Calculated properties

HfTiZr₂O₈ (I-42m, no. 121) was studied in r²SCAN (remark: doubtful: it includes the strain energy of another functional's geometry), where its formation energy from the elements equals -3.64 eV/atom.
Al₃Ni₂ (R-3m, no. 166) (+1% [0001] uniaxial strain) was studied in GGA-PBE, where its atomic volume equals 13.8 A^3/atom.
Within r²SCAN, TiMoN₂ (P-6m2, no. 187) (-1% isotropic strain within the (10-10) plane) is found to have a calculated band-gap energy of 0.00 eV.
Li4NaF5 (I4/mmm) was studied in GGA-PBEsol (remark: doubtful), where its harmonic average of the effective mass of holes over crystal directions equals 2.259 m_e.
Within GGA-PBE, spinel Y₂MgSe₄ is found to have a calculated minimum vertical band gap of 1.318 eV.
LaYAl2O6 (I-42m) was studied in SevenNet-0 (machine-learned potential), where its wavenumber of the lowest-lying optical phonon at the Brillouin zone centre (negative if imaginary) equals -117.0 cm⁻¹.
Within GGA-PBE, Nb7Co6 (R-3m) (+4.5% biaxial strain in the (0001) plane, other dimensions held) is found to have a mean nearest-neighbour (NN) spacing of 2.606 Å, a distance from cobalt to the closest atom in its first coordination shell of 2.527 Å and a d_max from Co to its first coordination shell of 3.130 Å.
Within GGA-PBEsol, ordered Sc₀.₅Al₀.₅N (R-3m, no. 166) (-0.5% isotropic strain within the (10-10) plane) (remark: doubtful) is found to have an electron band mass of 0.35 m_e.
α-quartz SiO₂ was studied in HSE06@PBE, where its calculated minimum vertical band gap equals 7.838 eV. Experiment gives SiO2 (P42/mnm) an optical gap of 8.75 eV (single crystal, 290 K, optical absorption threshold).
Within PBE+D3(BJ), Ag₃AuI₄ (P3m1, no. 156) (-1% isotropic strain within the (0001) plane) is found to have a cell parameter a of 4.356 Å, a c lattice constant of 14.74 Å, a mass per unit volume of 7.046 g/cm3, a mean nearest-neighbour (NN) spacing of 2.864 Å, a distance from silver to the closest atom in its first coordination shell of 2.862 Å and a d_max from Ag to its first coordination shell of 2.941 Å.
Within GGA-PBE, wurtzite ZnS (+1% strain along the [0001] axis, no transverse cell relaxation) is found to have a wavenumber of the lowest-lying optical phonon at the Brillouin zone centre (negative if imaginary) of 68.04 cm⁻¹, an ε_∞ (isotropic average) of 5.858, a n_∞ (orientational average) of 2.420 and a birefringence (n_e − n_o) of 0.031. Experiment gives unstrained ZnS (phase not stated) an electronic permittivity of 5.13 and a refractive index of 2.37 (mean index). Experiment gives unstrained ZnS (wurtzite, P63mc) a size of the birefringence of 0.004 (single crystal, at 1400 nm).
InGaSeTe (P-3m1, no. 164) (-1% isotropic strain within the (0001) plane) was studied in optB88-vdW, where its atomic volume equals 31.1 A^3/atom.
Within r²SCAN, Mg₂ZnO₃ (C2/m, no. 12) (ordering with C2/m symmetry, 44% of pairs unlike) is found to have an atomic volume of 9.4 A^3/atom.
Within PBE+D3(BJ), Sb₂SSeTe (R3m, no. 160) (-2.25% isotropic strain within the (0001) plane) is found to have a strain perpendicular to the (0001) plane of 2.405 %.
Within MACE-MPA-0 (machine-learned potential), TiO (P-6m2, no. 187) is found to have an atomic volume of 9.6 A^3/atom. In experiments on TiO (Fm-3m), the volume is 9.11 Å³/atom (diffraction).
W₃TiS₂Se₆ (Pm, no. 6) was studied in GGA-PBE (remark: doubtful: it includes the strain energy of another functional's geometry), where its formation energy from the elements equals -0.65 eV/atom.
Within PBEsol+D3, zincblende GeC is found to have a bulk modulus B of 195 GPa.
SrIn₂ (P6/mmm, no. 191) was studied in PET-MAD-S 1.6 (machine-learned potential), where its G_H equals 26.06 GPa, its E_VRH equals 62.23 GPa, its second-order elastic constant C11 equals 98.04 GPa, its second-order elastic constant C12 equals 18.92 GPa, its second-order elastic constant C13 equals 21.38 GPa and its second-order elastic constant C33 equals 30.68 GPa.
TaNb7C4N4 (C2) was studied in r²SCAN, where its atomic volume equals 11.2 A^3/atom.
ordered SnS₁.₇₅Se₀.₂₅ (P3m1, no. 156) (+4.5% [0001] uniaxial strain) was studied in PET-OMat-S+D3(BJ) (machine-learned potential), where its strain energy per atom equals 3.367 meV atom⁻¹ and its uniaxial tensile stress (negative in compression) equals 1.089 GPa.
Within GGA-PBEsol, W₄Mo₃N₇ (P-6m2, no. 187) (biaxially strained by +2.4% in the (11-20) plane, cell otherwise fixed) is found to have a mean density of states in a window of roughly ±0.4 eV centred on E_F of 0.577 states/eV per atom, a strain energy per atom of 31.67 meV atom⁻¹ and a mean in-plane normal stress in the tension-positive convention of 19.97 GPa.
Within PET-OMat-S (machine-learned potential), a two-dimensional crystal of ordered Bi₂S₀.₅Se₂.₅ is found to have a formation energy from the elements of -0.38 eV/atom.
CuPt-ordered In2PAs (R3m) (+1% uniaxial strain along [0001], other dimensions held) was studied in GGA-PBEsol, where its wavenumber of the lowest-lying optical phonon at the Brillouin zone centre (negative if imaginary) equals 47.77 cm⁻¹.
Within GGA-PBEsol, Sc4Te2Se (R-3m) is found to have an atomic volume of 23.5 A^3/atom.